Simulation summary

* zincblende InP in F-43m, cubic: PBEsol, harmonic, on the crystal relaxed again in that (remark: without LO-TO splitting) highest Γ-point phonon frequency 296 cm^-1 [experiment: highest zone-centre phonon = 308.2 cm⁻¹ (zincblende, 4.2 K, quoted from earlier work)]
* wurtzite BeO in P63mc: DFT-PBE (remark: without LO-TO splitting) highest Γ-point phonon frequency 860 cm^-1 [experiment: highest zone-centre phonon = 1097 cm⁻¹ (bromellite, Raman)]
* anti-ReO3 Cu3N: BLYP (remark: without LO-TO splitting) highest Γ-point phonon frequency 575 cm^-1 [experiment: Cu3N (cubic anti-ReO3, Pm-3m): highest zone-centre phonon = 629.1 cm⁻¹ (film, FTIR reflectivity and transmissivity)]
* wakefieldite-(Nd) (NdVO4): DFT (LDA) (remark: without LO-TO splitting) highest Γ-point phonon frequency 905 cm^-1 [experiment: highest zone-centre phonon = 871 cm⁻¹ (Raman)]